{"formula": "copper indium oxide (CuInO₂)", "sg": "R3̄m, No. 166", "case": "on the lattice of CuTlO2", "xc": "PBEsol", "lowest optical-branch frequency at the BZ center (negative for an imaginary mode) [cm^-1]": 118.8}
{"formula": "In₂CuAsSe₂", "sg": "I4̄m2, No. 119", "case": "-3% biaxial strain in the (001) plane", "xc": "BEEF-vdW", "lowest optical-branch frequency at the BZ center (negative for an imaginary mode) [cm^-1]": 45.11}
{"formula": "NaH₃N₃C₃O₃Cl", "sg": "R3m, No. 160", "xc": "HSE06", "calculated smallest direct gap [eV]": 6.396}
{"formula": "cesium thallium iridium chloride (Cs₂TlIrCl₆)", "sg": "Fm3̄m, No. 225", "xc": "r2SCAN", "CBM effective mass [mₑ]": 0.44}
{"formula": "intermetallic TaPd₂Ni", "sg": "P4/mmm, No. 123", "case": "-3.6% biaxial strain in the (001) plane, other dimensions held", "xc": "HSE06", "lowest optical-branch frequency at the BZ center (negative for an imaginary mode) [cm^-1]": 123.3}
{"formula": "molybdenum tantalum niobium carbide (MoTaNbC₃)", "sg": "P3̄m1, No. 164", "xc": "MS-B86bl", "formation energy per atom [eV atom⁻¹]": -0.32}
{"formula": "BaKSF", "sg": "P4/nmm, No. 129", "xc": "r2SCAN", "static k value": 13.6}
{"formula": "V2Pt3Zn", "sg": "P4/mmm", "xc": "HSE06", "DOS near EF (about ±0.2 eV) [states/eV per atom]": 0.370}
{"formula": "intermetallic TiRu₄Al₃", "sg": "I4/mmm, No. 139", "xc": "r²SCAN+SOC", "calculated VBM–CBM gap [eV]": 0.00}
{"formula": "vanadium monoboride (VB)", "sg": "I4₁/amd, No. 141", "xc": "rSCAN", "volume per atom [Å^3/atom]": 9.0, "measured": "VB (Cmcm): volume 9.43 Å³/atom (diffraction)"}
{"formula": "RbCsGeBr₃Cl", "sg": "I4mm, No. 107", "xc": "HSE06", "calculated VBM–CBM gap [eV]": 1.80}
{"formula": "zirconium palladium aluminum antimonide (Zr₂Pd₂AlSb)", "sg": "I4̄2d, No. 122", "xc": "PBEsol", "remark": "doubtful", "CBM effective mass [mₑ]": 0.58}
{"formula": "AuInTe2", "sg": "P1", "case": "+1.6% biaxial strain in the (001) plane, other dimensions held", "xc": "MS0", "half-trace of the in-plane stress tensor (compression negative) [GPa]": 0.817}
{"formula": "AlBAs2", "sg": "P-4m2", "case": "-1.5% biaxial strain in the (001) plane", "xc": "MGGAC", "calculated VBM–CBM gap [eV]": 1.22}
{"formula": "hafnium platinum copper silicide (HfPtCuSi₂)", "sg": "I4̄m2, No. 119", "xc": "rev-vdW-DF2", "DOS near EF (about ±0.2 eV) [states/eV per atom]": 0.239}
{"formula": "Pb₃S₂Se", "sg": "P3̄m1, No. 164", "xc": "HSE06", "volume per atom [Å^3/atom]": 27.4}
{"formula": "TiSi2-type titanium digermanide", "case": "-1.5% uniaxial strain along [001], other dimensions held", "xc": "HSE06", "lowest optical-branch frequency at the BZ center (negative for an imaginary mode) [cm^-1]": 97.70}
{"formula": "Nb2WZn", "sg": "P4/mmm", "xc": "N12", "DOS near EF (about ±0.4 eV) [states/eV per atom]": 0.561}
{"formula": "calcium magnesium antimonide (CaMg₅Sb₄)", "sg": "P3̄m1, No. 164", "xc": "r2SCAN", "formation energy per atom [eV atom⁻¹]": -0.68}
{"formula": "intermetallic MnCo₄Tl₂In", "sg": "Pmmm, No. 47", "xc": "HSE06", "remark": "doubtful: the cell isn't fully relaxed", "magnetic moment per atom [μB/atom]": 1.48}
{"formula": "intermetallic AgNi₂Sn", "sg": "P4/mmm, No. 123", "xc": "SCAN+rVV10", "DOS near EF (about ±0.2 eV) [states/eV per atom]": 0.644, "mean magnitude of the group velocity on the Fermi surface [10⁵ m/s]": 3.764}
{"formula": "Cu2Al2Te3S", "sg": "C2", "xc": "PBEsol", "CBM effective mass [mₑ]": 0.16}
{"formula": "intermetallic Zr₂ZnGa₃", "sg": "R3̄m, No. 166", "xc": "PET-MAD-S 1.6 (machine-learned potential)", "stiffness matrix element C44 [GPa]": 88.82, "Poisson's ratio νH in the Hill approximation": 0.183, "longitudinal wave velocity of the polycrystalline aggregate [km s⁻¹]": 5.346, "S-wave velocity of the polycrystalline material [km s⁻¹]": 3.331, "Debye temperature from elastic constants [K]": 427.4}
{"formula": "ordered Ba₂Sn₀.₅Si₀.₅Se₄", "sg": "Pm, No. 6", "case": "on the lattice of Ba4SnSiS8", "xc": "HSE06", "calculated VBM–CBM gap [eV]": 2.33}
{"formula": "calcium lanthanum oxide (Ca₃La₄O₉)", "sg": "R32, No. 155", "xc": "PBEsol", "remark": "doubtful", "hole eff. mass (directional harmonic avg.) [mₑ]": 2.556}
{"formula": "lutetium titanium nitride (LuTiN₂)", "sg": "R3̄m, No. 166", "case": "on the lattice of YTiN2", "xc": "HSE06", "remark": "without LO-TO splitting", "ω_max(Γ) [cm^-1]": 589}
{"formula": "intermetallic Ta₂Zr", "sg": "C2/m, No. 12", "xc": "PET-OMAD-S (machine-learned potential)", "volume per atom [Å^3/atom]": 19.0}
{"formula": "beryllium selenide (BeSe)", "sg": "P4/nmm, No. 129", "case": "+1% uniaxial strain along [100]", "xc": "PET-OMAD-S+D3(BJ) (machine-learned potential)", "volume per atom [Å^3/atom]": 17.0}
{"formula": "zinc tin lead antimonide (Zn₂SnPbSb₄)", "sg": "I4̄, No. 82", "case": "at 1.5 GPa", "xc": "r2SCAN", "volume per atom [Å^3/atom]": 31.3}
{"formula": "yttrium scandium oxide (Y₃ScO₆)", "sg": "R3̄, No. 148", "xc": "evGW0@r²SCAN", "calculated smallest direct gap [eV]": 6.480}
{"formula": "ordered Zr₀.₅Ti₀.₅PdCuIn", "sg": "P4̄m2, No. 115", "xc": "vdW-DF3-opt2", "DOS near EF (about ±0.2 eV) [states/eV per atom]": 0.478}
{"formula": "cadmium zinc sulfide (CdZn₆S₇)", "sg": "R3m, No. 160", "xc": "LDA", "remark": "doubtful: it includes the strain energy of another functional's geometry", "formation energy per atom [eV atom⁻¹]": -0.84}